DFT results

WCoIrRh [I4̄m2, tetragonal]
functional: LDA
electronic density of states near the Fermi level (within about 0.2 eV): 0.867 states/eV per atom
average Fermi velocity: 3.367 10⁵ m/s
near-E_F spin polarization: -21.64 %
largest atomic spin magnetic moment: 1.250 μ_B

ScCu₄In [F4̄3m, cubic]
functional: r2SCAN
V/N: 14.4 A^3/atom

MgTa₂O₆ [P4₂/mnm, tetragonal], biaxial ε_∥ = +3%, (001) plane
functional: PBEsol
V/N: 11.9 A^3/atom
measured: unstrained MgTa2O6 (P42/mnm): volume 11.38 Å³/atom (diffraction)

Ge₄SiC₃ [P3m1, trigonal]
functional: HISS+SOC
electronic density of states near the Fermi level (within about 0.2 eV): 0.138 states/eV per atom

BaAgZnAs₂ [I4̄m2, tetragonal]
functional: PBEsol
electronic density of states near the Fermi level (within about 0.2 eV): 0.360 states/eV per atom
Hill shear modulus: 21.15 GPa
VRH Young's modulus: 56.80 GPa
elastic stiffness c11: 110.0 GPa
elastic stiffness c12: 30.40 GPa
elastic stiffness c13: 49.17 GPa

NaLi2MoF6 [R-3], -3% uniaxial strain along [0001]
functional: HSE06
largest atomic spin magnetic moment: 2.000 μ_B
elastic strain energy: 2.489 meV atom⁻¹
uniaxial tensile stress (negative in compression): -2.083 GPa

Pd4AuIn [C2/m], at 12 GPa
functional: r2SCAN
minimum optical phonon frequency ω_min at the Γ point (imaginary modes negative): 108.5 1/cm

CsRb₂TaTe₄ [I4̄2m, tetragonal]
functional: optB88-vdW
effective mass of electrons: 0.79 m₀

MgCdZnTeO₆ [R3, rhombohedral]
functional: PBEsol
formation energy: -1.55 eV/atom

Hg5S3Te2 [Imm2]
functional: PBEsol
V/N: 28.6 A^3/atom

chalcostibite CuSbS₂, biaxial ε_∥ = -0.8%, (001) plane
functional: r2SCAN
V/N: 20.8 A^3/atom
measured: unstrained CuSbS2 (Pnma): volume 20.70 Å³/atom (diffraction)

Ba₂CdWO₆ [I4/m, tetragonal]
functional: PBEsol
remark: doubtful: two programs disagree under PBEsol
hole conductivity effective mass (directional harmonic mean): 0.967 m₀

BeCu2GeTe4 [I-4]
functional: GW (G0W0@r2SCAN)
calculated band-gap energy: 0.58 eV

Zr₂TaB₆ [P6/mmm, hexagonal]
functional: HSE06
electronic density of states near the Fermi level (within about 0.2 eV): 0.169 states/eV per atom

Ca₂Al₂S₂Se₃ [P3̄m1, trigonal]
functional: LDA
minimum optical phonon frequency ω_min at the Γ point (imaginary modes negative): 39.19 1/cm

ScNb₂Al₄ [I4/mmm, tetragonal]
functional: SevenNet-0 (machine-learned potential)
formation energy: -0.42 eV/atom